According to SOGGA, substitutional Pt on the Au site (site 1 of 2) in Ba8RhAu4 (R-3m, #166) (on 1 of 8 sublattice sites) has a N(E) within ~0.4 eV of E_F of 0.721 states/eV per atom. At the LDA level, a neutral Sb antisite on the In site (site 3 of 3) in In2GaAlSb4 (P-4m2, #115) (supercell size: 32 atoms) shows a total spin moment per cell of 0.001 μB and a maximum local spin moment of 0.000 μB. According to LDA, Sb substituting for Bi in La3Cu3Bi4 (I-43d) (1 in 16) (remark: doubtful: it includes the strain energy of another functional's geometry) has a substitution energy of -0.42 eV. Measurements on NaTePO5 (P-1) find a band gap of 3.83 eV (powder, 298 K, UV-vis-NIR diffuse reflectance). According to TASK, NaTePO5 (P-1) has a calculated max. energy gap near E_F of 5.225 eV and a calculated energy gap between occupied and unoccupied states of 5.225 eV.